DFT results

Compound, Space group, System, Functional, Remark, Result, lab value
Cu2SiTe3, Cmc21, -, r2SCAN, without LO-TO splitting, highest zone-center phonon 355 cm-1, -
rhombohedral silver lithium strontium phosphide Ag2Li2SrP2, "R-3m, no. 166", -, PBEsol+D3(BJ), doubtful: the gap is so narrow that the bands may be inverted, hole mass (harmonic mean over directions) 0.198 m_e, -
CaCuO2, P4/mmm, -, SevenNet-0 (machine-learned potential), -, volume 12.0 Å³/atom, -
Pb4Ge2SeTe5, P3m1, -, PBEsol, -, calculated band gap 0.48 eV, -
orthorhombic strontium gold silver germanide SrAu2AgGe, "Imm2, no. 44", -, PBEsol, -, formation energy -0.43 eV/atom, -
rhombohedral NaSbSe2, "R-3m, no. 166", biaxially strained by -0.75% in the (11-20) plane, PBEsol, without LO-TO splitting, highest zone-center phonon 191 cm-1, -
AgNi2Co3, P4/mmm, -, MACE-MPA-0 (machine-learned potential), -, shear modulus (Hill average) 83.31 GPa; Young's modulus (Hill average) 216.3 GPa; elastic constant C11 325.8 GPa; elastic constant C12 72.03 GPa; elastic constant C13 138.3 GPa; elastic constant C33 261.9 GPa, -
InGa3As2Sb2, R3m, -3% biaxial strain in the (11-20) plane, PBEsol, -, volume 26.0 Å³/atom, -
Al2C, P63/mmc, -, TM, -, volume 12.9 Å³/atom, -
orthorhombic intermetallic Ta5Pb, "Cmmm, no. 65", -, PET-OMAD-S (machine-learned potential), -, formation energy 0.16 eV/atom, -
rhombohedral NaHSe, "R3m, no. 160", -, optPBE-vdW, -, formation energy -0.61 eV/atom, "NaHSe (II, R-3m): formation enthalpy = -116.3 kJ/mol"
rhombohedral vanadium copper carbide V2CuC, "R-3m, no. 166", in the V2RhC lattice, LDA, -, density of states within about 0.2 eV of the Fermi level 0.744 states/eV per atom; mean Fermi velocity 2.798 10⁵ m/s, -
tetragonal intermetallic Co3InAl2, "P4/mmm, no. 123", -, HSE06, without LO-TO splitting, highest zone-center phonon 422 cm-1, -
Sr2SbCl, R-3m, -, HSE12, -, electron effective mass 0.31 m_e, -
hexagonal copper selenide CuSe2, "P63/mmc, no. 194", -, HSE06, -, volume 20.9 Å³/atom, CuSe2 (Pnnm): volume = 20.40 Å³/atom (diffraction)
orthorhombic CuC2N3, "Cmcm, no. 63", biaxially strained by -1% in the (010) plane, HSE06+D3, -, "calculated smallest direct gap 4.112 eV; energy relative to the unstrained cell 0.467 meV/atom; mean in-plane stress, positive in tension -0.457 GPa", -
CsSnGaF6, P1, "-3.6% uniaxial strain along [001], other dimensions held", HSE06, doubtful: this method may have relaxed the cell to another structure than the given one, calculated smallest direct gap 6.083 eV, -
BaMg2Au2, I4/mmm, -, HSE03+SOC, -, volume 25.4 Å³/atom, -
rhombohedral InCuGe2O6, "R3, no. 146", -, PBEsol, -, lowest optical phonon at the zone centre (negative if imaginary) 94.05 cm⁻¹, -
tetragonal intermetallic CoPt4, "I4/mmm, no. 139", -, r2SCAN, -, magnetic moment 0.67 μB/atom, -
tetragonal silver zinc aluminum selenide AgZn2AlSe4, "I-42m, no. 121", -, PBEsol, -, formation energy -0.61 eV/atom, -
NiSi2, Pnnm, -, r²SCAN+rVV10, -, volume 13.4 Å³/atom, NiSi2 (Fm-3m): volume = 13.17 Å³/atom (diffraction)
tetragonal Sr4Sb2O, "I4mm, no. 107", -, r2SCAN, -, static dielectric constant 23.6, -
tetragonal intermetallic NbAgGa2, "P4/mmm, no. 123", -, HSE06, doubtful, mean Fermi velocity 7.404 10⁵ m/s, -
tetragonal Zn2SbBr, "P-4m2, no. 115", -, PET-OMAD-S (machine-learned potential), -, formation energy -0.30 eV/atom, -
monoclinic strontium gallium oxide SrGa4O7, "C2/c, no. 15", -, r2SCAN, -, volume 14.2 Å³/atom, volume = 14.11 Å³/atom (diffraction)
trigonal Al2Mg2S3Te2, "P-3m1, no. 164", -, rev-vdW-DF2, -, bulk modulus 36 GPa, -
HfRh2Zn, P4/mmm, -, PBEsol, -, "resistivity times mean free path, ρλ (in the basal plane) 39.19 10⁻¹⁶ Ω m²; resistivity times mean free path, ρλ (along c) 31.89 10⁻¹⁶ Ω m²; Poisson's ratio (Hill average) 0.314; longitudinal speed of sound in a polycrystal 5.024 km/s; transverse speed of sound in a polycrystal 2.617 km/s; elastic Debye temperature 355.2 K", -
monoclinic Al2In6N5As3, "Cm, no. 8", -, LDA, -, density of states within about 0.4 eV of the Fermi level 0.107 states/eV per atom, -
monoclinic NaKN2Cl, "C2/m, no. 12", -, PBEsol, -, longitudinal speed of sound in a polycrystal 4.267 km/s; transverse speed of sound in a polycrystal 2.369 km/s; elastic Debye temperature 290.6 K, -
rhombohedral BaCsN3O6, "R3, no. 146", -, r²SCAN+D4, doubtful, hole mass (harmonic mean over directions) 3.632 m_e, -
trigonal tantalum carbide Ta2C, "P-31m, no. 162", -, HSE12s, -, volume 13.7 Å³/atom, "Ta2C (P-3m1): volume = 13.77 Å³/atom (293 K, diffraction)"